## Ge4SSe2Te in P2/m
r²SCAN results
formation enthalpy: -0.07 eV per atom

## Co6RhPt3 in P3m1
GGA-PBEsol results
formation enthalpy: 0.04 eV per atom

## Ir4Ni3 in I4/mmm
OFR2 results
electronic density of states near the Fermi level (within about 0.2 eV): 1.310 states/eV per atom

## Mg3Mn3Se2Te4 in P3m1
GGA-PBEsol results
remark: without LO-TO splitting
ω_max(Γ): 304 1/cm

## HfGeN2O in Cc, -1% biaxial strain in the (001) plane
r²SCAN results
average volume per atom: 16.8 Å^3/atom

## In3Ga5P5As3 in Pmm2
MACE-MPA-0 (machine-learned potential) results
remark: without LO-TO splitting
ω_max(Γ): 343 1/cm

## Au5NiSb in P4/mmm, on the lattice of Au5NiAs
HSE06 results
B_0: 148 GPa

## Pb5Sn2Se7 in Immm, Immm order with 29% unlike pairs
r²SCAN results
average volume per atom: 28.9 Å^3/atom

## triclinic CaGe2O5, at 3 GPa
r²SCAN results
average volume per atom: 11.2 Å^3/atom
experimental value: CaGe2O5 (P-1) at ambient pressure: volume 11.35 Å³/atom (diffraction)

## GaCo3Mn2 in P-3m1
SOGGA results
net magnetization: 1.33 μ_B/atom

## AuPdSrAsSb in P4/nmm
MS-B86bl results
formation enthalpy: -0.72 eV per atom

## AlZnPd2Sr in I-4m2
r²SCAN results
formation enthalpy: -0.65 eV per atom